crystal	space group	system	theory	V/N [Å³/atom]	lab value
Al3As2P	No. 156	+2% (10-10) biaxial strain	PET-OMat-S+D3(BJ) (machine-learned potential)	22.5	-
fcc Ag	-	at p = 15 GPa	EAM (force field)	15.3	Ag (Fm-3m) at ambient pressure: volume 16.87 Å³/atom (diffraction)
2H-SeZn	-	-	LDA	22.2	volume 22.39 Å³/atom (diffraction)
rhombohedral Sb	-	-1% (10-10) biaxial strain	PBE	32.1	unstrained Sb (R-3m): volume 30.20 Å³/atom (diffraction)
C4Si3Ti	No. 115	+1% (001) biaxial strain	GFN1-xTB (tight binding)	11.4	-
HfMoN2	No. 187	-	PBEsol	10.7	-
Al2CuRh	No. 123	-	PBEsol	13.0	-
Li4MgZn3As4	P-43m	-	PBEsol	17.6	-
Al4CuRu	No. 97	-	PET-OMAD-S (machine-learned potential)	15.1	-
ordered AlP0.75Sb0.25	No. 160	-	r²SCAN	22.5	-
rock-salt CHf	-	at p = 4 GPa	PBE	12.4	-
Pt2Al3	P-3m1	+1% uniaxial strain along [0001]	r²SCAN	16.0	-